First-principles data

Zr2CSi (#26) by PET-OMAD-S (machine-learned potential) => volume 14.3 Å³ per atom
baddeleyite-type TaNO, ε_[100] = -0.75%, uniaxial by PET-MAD-S 1.6 (machine-learned potential) => volume 10.7 Å³ per atom [experiment: unstrained TaNO (P21/c): volume = 10.66 Å³/atom (diffraction)]
α-quartz SiO2 (P3121), -1.2% biaxial strain in the (0001) plane by non-SCC DFTB (tight binding) => E(ε) − E(0) 0.857 meV per atom, mean biaxial stress (tension positive) -0.958 GPa
WSiC2 (#6) by PBE => average DOS within approximately ±0.4 eV of the Fermi level 0.338 states/eV per atom
NiSbS (P213) by r2SCAN => average DOS within approximately ±0.4 eV of the Fermi level 0.409 states/eV per atom
Ge3Si3N8 (Pm), -0.8% biaxial strain in the (010) plane by HSE06@PBE => calculated direct band gap 5.080 eV
BAlN2 (P-4m2) by LDA => conduction-band effective mass 0.43 m_e
In2Ga3N5 (#5), ε_[010] = -3%, uniaxial by LDA => conduction-band effective mass 0.08 m_e
Ag2ZnSiH8 (#156), at the lattice parameters of Ag2ZnGeH8 by AM05 => average DOS within approximately ±0.4 eV of the Fermi level 0.132 states/eV per atom
BiSbTe3, atomically thin sheet by r2SCAN => electron affinity 4.21 eV
IrPt2NiAl4 (#25) by PBEsol => ΔEf -0.86 eV per atom
Cr5Te8 (P-3m1), at 2 GPa by r2SCAN+rVV10 => calculated energy gap 0.00 eV
Ag3Cu3Sn2 (R-3m) by PBE => lattice parameter along the a axis 4.595 Å, unit cell dimension c 22.57 Å, density 9.074 g/cm³, avg. NN distance rNN 2.706 Å
BaCaZr2O6 (#225) by SevenNet-0 (machine-learned potential) => volume 14.9 Å³ per atom
TaNb (#221), at 4 gigapascals by vdW-DF-cx => average DOS within approximately ±0.2 eV of the Fermi level 1.432 states/eV per atom, ⟨vF⟩ 5.645 10⁵ m/s
TaSbO5 (#10), biaxial ε∥ = +1.2%, (001) plane by PBEsol => hole eff. mass (directional harmonic avg.) 1.620 m_e, E(ε) − E(0) 4.747 meV per atom, mean biaxial stress (tension positive) 5.493 GPa
Hf2ZrTiO8 (#25), at 5 gigapascals by PBE => maximum distance from Ti to its first-shell neighbors 1.987 Å, relative change in volume ΔV/V0 -2.820 %
In3GaTe4 (I422), -2.4% uniaxial strain along [001], other dimensions held by optB88-vdW => E(ε) − E(0) 3.525 meV per atom, applied uniaxial stress (σ > 0 for tension) -1.453 GPa
Mg4SSeTe2 (#156) by r2SCAN => hole eff. mass (directional harmonic avg.) 0.558 m_e
Ba2ZrPbO6 (#123) by PBE => polycrystalline shear modulus in the Voigt-Reuss-Hill approximation 74.88 GPa, Hill-averaged Young's modulus 187.8 GPa, elastic stiffness constant C11 225.2 GPa, elastic stiffness constant C12 86.86 GPa, elastic stiffness constant C13 69.16 GPa
BaAu2Se2 (#139) by WC (remark: doubtful) => average DOS within approximately ±0.2 eV of the Fermi level 0.036 states/eV per atom
Li2SbNbO6 (#38) by PBE (remark: without LO-TO splitting) => maximum zone-center phonon frequency (no LO-TO splitting) 849 cm⁻¹
TiNb7N8 (#10) by PBE (remark: doubtful: it includes the strain energy of another functional's geometry) => ΔEf -1.08 eV per atom
HfCrN2 (P-3m1), on the lattice of HfMoN2 by PBE => total magnetic moment per atom 0.62 μ_B/atom
GeSn2N4 (#11) by PBEsol => volume 15.2 Å³ per atom
Li2MgSi2O6 (R-3) by PBE => ΔEf -2.37 eV per atom
Cd3SSeTe (#156), biaxial ε∥ = -2%, (11-20) plane by PET-OMAD-S (machine-learned potential) => E(ε) − E(0) 5.348 meV per atom, mean biaxial stress (tension positive) -1.498 GPa
inverse perovskite Sr3PbO by PBEsol => lattice parameter along the a axis 5.116 Å, density 6.026 g/cm³, avg. NN distance rNN 2.770 Å [experiment: a = 5.15 Å (diffraction)]
Ga2InN3 (#164) by PBEsol (remark: doubtful: it includes the strain energy of another functional's geometry) => ΔEf -0.02 eV per atom
Hf2Zr3O10 (R-3m) by r2SCAN+rVV10 => calculated energy gap 3.87 eV
Ga3AlO6 (#8), ε_[010] = +1%, uniaxial by PBEsol => maximum distance from Ga to its first-shell neighbors 2.080 Å, average Poisson strain -0.251 %
TiGe3O8 (#65), at the lattice parameters of TiSi3O8 by PBEsol => ε(0) 18.3